Calculated properties

- AsCdO5Sb (P-1, No. 2): r²SCAN mean atomic volume 14.3 Å³/atom
- BaCa3Cd8Sr4 (R3m, No. 160): PET-OMat-S (machine-learned potential) mean atomic volume 36.3 Å³/atom
- Mn5Ti3 (Im-3m, No. 229): GGA-PBEsol mean atomic volume 12.0 Å³/atom
- Ga2AlAs3 (I-4m2): PET-OMAD-S (machine-learned potential) mean atomic volume 22.8 Å³/atom
- zirconium dibromide (ZrBr2) (R-3, No. 148): r²SCAN+D3(BJ) mean atomic volume 27.3 Å³/atom
- PtAgGa2 (Pmc21): GGA-PBEsol mean atomic volume 16.4 Å³/atom
- C3Si2Ti (Imm2, No. 44): GGA-PBEsol mean atomic volume 11.2 Å³/atom
- B1 gallium(III) arsenide: MS-B86bl mean atomic volume 18.7 Å³/atom; vs observed: GaAs (F-43m): volume 22.59 Å³/atom (diffraction)